Calculated properties

DFT (PBEsol) predicts that lithia (Li2O) (Fm-3m, cubic) (at 4 GPa) has a mean atomic volume of 8.0 Å³/atom. In experiments on Li2O (Fm-3m) at ambient pressure, the volume is 8.26 Å³/atom (diffraction).
DFT (PBE) predicts that the V-Ni-Ag-Cu compound V8NiAg2Cu (P4/mmm, tetragonal) has a magnetic moment per atom of 0.00 μ_B/atom.
hybrid DFT (HSE06) gives Hf2GeTiO8 (Pm) (on the lattice of Hf2ZrTiO8) a calculated smallest direct gap of 4.733 eV.
DFT (PBEsol) predicts that Ni4AuCuSn2 (Amm2) (+0.5% uniaxial strain along [100]) has an a of 4.327 Å, a unit cell dimension b of 5.599 Å, a cell length c of 8.996 Å, a D_calc of 11.16 g cm⁻³, an average nearest-neighbor distance ⟨d_NN⟩ of 2.565 Å and a shortest Cu–neighbor distance in the first coordination shell of 2.549 Å.
DFT-LDA gives FePdAs2Se2 (P21) (at 5 GPa) a mean atomic volume of 16.2 Å³/atom.
PBE0@PBE predicts that Zn4Si3GeN8 (P1) has a calculated smallest direct gap of 5.372 eV.
MACE-MPA-0 (machine-learned potential) gives HfGeSi4N8 (Pm) a mean atomic volume of 11.9 Å³/atom.
r²SCAN+rVV10 predicts that W3VS7Se (P3m1) has a DOS within ~0.4 eV of E_F of 0.121 states/eV per atom, a spin polarisation of the electronic states near the Fermi level of -38.83 % and a max. atomic spin moment m_s of 0.953 μ_B.
GFN1-xTB (tight binding) gives tungsten disulphide (WS2) (P63/mmc, hexagonal) (+1.5% (0001) biaxial strain) a mean atomic volume of 17.5 Å³/atom. As measured, unstrained WS2 (P63/mmc) has a volume of 17.68 Å³/atom (diffraction).
HSE06@PBE gives PbSrZr2O6 (lead strontium zirconium oxide) (Amm2, orthorhombic) a calculated smallest direct gap of 5.082 eV.
DFT-LDA gives palladium diphosphide (PdP2) (C2/c, monoclinic) (+0.5% (001) biaxial strain) a reciprocal of the direction-averaged inverse hole effective mass of 0.807 m₀, a strain-induced change in total energy of 0.545 meV per atom and a mean in-plane stress (negative in compression) of 1.077 GPa.
DFT (PBE) gives CoCu (P63/mmc) (+1.6% uniaxial strain along [1-100], other dimensions held) a DOS within ~0.2 eV of E_F of 0.992 states/eV per atom, an average electron speed at the Fermi level of 3.202 10⁵ m/s, a spin polarisation of the electronic states near the Fermi level of -65.53 % and a max. atomic spin moment m_s of 1.584 μ_B.
PET-OMat-S (machine-learned potential) predicts that the Mg-Co-Sn compound MgCo6Sn6 (P6/mmm, hexagonal) has a formation energy per atom of -0.04 eV atom⁻¹.
DFT (r2SCAN) gives cubic cesium lead tribromide a mean atomic volume of 42.0 Å³/atom. As measured, it has a volume of 40.45 Å³/atom (diffraction).
PET-OMat-S (machine-learned potential) predicts that InFeO3 (indium iron oxide) (P63/mmc, hexagonal) (-2% (0001) biaxial strain) has a mean atomic volume of 12.0 Å³/atom. Measurements on unstrained InFeO3 (P63/mmc) find a volume of 11.67 Å³/atom (296 K, diffraction).
hybrid DFT (HSE06) predicts that ordered VW0.5Mo0.5S4 (P-6m2, hexagonal) has a max. atomic spin moment m_s of 1.145 μ_B.